Ca3InN3 (Cmcm, orthorhombic), (001) slab, 7.5 Å thick film; r²SCAN; E_vac − E_VBM 3.64 eV
Zr3Co2Cu3 (P-62m), (10-10) surface, 5.7 Å film; LDA; density of electronic states g(E) within roughly 0.2 eV on either side of the Fermi level 0.911 states/eV per atom
Ir3Co (I4/mmm, tetragonal), (100) slab, 5.6 Å thick film; PBEsol+DMFT; max. long-lived d moment (PM state) 1.119 Bohr magnetons; maximum instantaneous local moment of a d shell 1.766 Bohr magnetons; mass enhancement m*/m 1.705
CoPt6In (Pmmm, orthorhombic), substitutional Ru on the Co site, 1 out of 4; PET-OMat-S (machine-learned potential); substitution energy E_sub 0.47 eV
In2AlAs2Sb (P1, triclinic), neutral In vacancy (site 2 of 4), 24 atoms per supercell, pure elements as reference; LDA (remark: doubtful: it includes the strain energy of another functional's geometry); formation energy 2.71 eV
Sn2PtSe5S (Cm, monoclinic); rev-vdW-DF2; atomic volume 24.0 Å3/atom
MoFe3Co (P1, triclinic); r2SCAN+rVV10 (remark: doubtful: it includes the strain energy of another functional's geometry); excess enthalpy over a mechanical mixture of I4/m MoFe4 and I4/m MoCo4 -39.44 meV atom⁻¹
V3Al (Cmmm, orthorhombic), (010) slab, 4.2 Å thick film; r²SCAN; work function φ 4.77 eV
Sc2In3GaN6 (P3m1, trigonal), neutral Ga on the Sc site (site 1 of 2), 36 atoms per supercell, pure elements as reference; HSE; formation energy 4.32 eV
NiCu4Al2 (R3m, rhombohedral); LDA; calculated VBM–CBM gap 0.00 eV
K3Au3As2 (R-3m, rhombohedral); PBEsol+D3; conduction-band effective mass 0.13 m_0
InAlBP3 (Pmn21, orthorhombic), (100) slab, 11.1 Å thick film; vdW-DF3-opt2 (remark: doubtful: it includes the strain energy of another functional's geometry); surface energy 0.72 J/m2
CdAl4P4Se (R3m, rhombohedral); HSE; calculated largest Eg near the Fermi energy 2.289 eV; calculated gap between the highest occupied and lowest unoccupied levels 2.289 eV
RbK2P (Fm-3m, cubic), (110) slab, 16.8 Å thick film; GGA-PBEsol; E_vac − E_VBM 2.44 eV
ZnBr2 (I-42d); SOGGA (remark: doubtful: it includes the strain energy of another functional's geometry); ΔHf -0.97 eV atom⁻¹ [measured: ZnBr2 (I41/acd): formation enthalpy = -1.13 eV/atom (298 K)]
Ta5Rh (P4/mmm, tetragonal), substitutional Nb on the Ta site (site 2 of 3), 1 out of 20; MACE-MPA-0 (machine-learned potential); substitution energy E_sub 0.07 eV
PdCuGaO4 (Imma, orthorhombic), neutral Cu on the Pd site, supercell size: 28 atoms; MS-B86bl; cell spin magnetic moment 3 Bohr magnetons; largest on-site spin moment 0.787 Bohr magnetons
Pd2AgSn (P4/mmm, tetragonal); GGA-PBEsol; a 4.165 angstrom; cell length c 3.771 angstrom
sillimanite (Al2SiO5), substitutional Bi on the Si site, 1 out of 4; HSEsol; calculated largest Eg near the Fermi energy 3.102 eV; calculated gap between the highest occupied and lowest unoccupied levels 1.519 eV; cell spin magnetic moment 1 Bohr magnetons; largest on-site spin moment 0.375 Bohr magnetons [measured: undoped Al2SiO5 (Pnma): band gap = 9.1 eV (single crystal, XPS valence edge plus core-level electron energy loss onset)]
SrZn2P2 (P-3m1, trigonal), substitutional Cu on the Zn site, 1 out of 12; AM05; calculated largest Eg near the Fermi energy 0.751 eV; calculated gap between the highest occupied and lowest unoccupied levels 0.000 eV [measured: SrZn2P2 (P-3m1): optical gap = 1.7 eV (an indirect gap, at an unstated temperature, from a diffuse-reflectance Tauc plot, on a powder)]
Rb2Ag2GeS4 (C2/c), As substituting for S (site 2 of 2), 1 in 16; r²SCAN; cell spin magnetic moment 1 Bohr magnetons; largest on-site spin moment 0.311 Bohr magnetons
HgZn7SeTe7 (Pm), neutral Hg-on-Zn antisite (site 2 of 7), 32-atom cell; optB88-vdW; calculated largest Eg near the Fermi energy 0.496 eV; calculated gap between the highest occupied and lowest unoccupied levels 0.496 eV
Ag2Cu7 (Immm, orthorhombic); LDA (remark: doubtful: it includes the strain energy of another functional's geometry); ΔHf 0.06 eV atom⁻¹
InGeI3 (Cmcm, orthorhombic), (110) slab, 16.5 Å thick film; GGA-PBEsol; surface energy 0.17 J/m2
Au2Cu, (001) film, about 11 Å thick, with Ag for the outermost Au; GGA-PBEsol; nearest-neighbor distance averaged over all atoms 2.661 angstrom; vertical height h between the lowest and highest atoms 9.253 angstrom; nearest-neighbor distance between a substituted site and the rest of the film 2.655 angstrom
Hf2In4Ga (P4/mbm, tetragonal), (100) slab, 5.0 Å thick film; r²SCAN; nearest-neighbor distance averaged over all atoms 3.007 angstrom; z_max − z_min of the slab's atomic positions 5.301 angstrom; minimum nearest-neighbour distance 2.952 angstrom
LaPdSi2 (Cmcm, orthorhombic); optB88-vdW; density of electronic states g(E) within roughly 0.4 eV on either side of the Fermi level 0.415 states/eV per atom
Y2AuZn (Fm-3m); GGA-PBEsol; density of electronic states g(E) within roughly 0.2 eV on either side of the Fermi level 0.716 states/eV per atom
Fe3RuCo2Ni2 (Fmm2, orthorhombic); PET-OMat-S (machine-learned potential); transverse elastic wave velocity in the polycrystal 2.961 km s⁻¹; θD from the mean sound velocity 432.6 K
BaIr4Si4 (I4/m, tetragonal); r²SCAN; density of electronic states g(E) within roughly 0.2 eV on either side of the Fermi level 0.298 states/eV per atom
WPt3 (Pmmn, orthorhombic), (100) slab, 6.8 Å thick film; EAM (force field); surface energy 1.99 J/m2
Sr4AgPtPd6Al8 (I-42m, tetragonal); r²SCAN; density of electronic states g(E) within roughly 0.4 eV on either side of the Fermi level 0.472 states/eV per atom; excess enthalpy over a mechanical mixture of P-4m2 Sr2PtPd3Al4 and P-4m2 Sr2AgPd3Al4 -0.616 meV atom⁻¹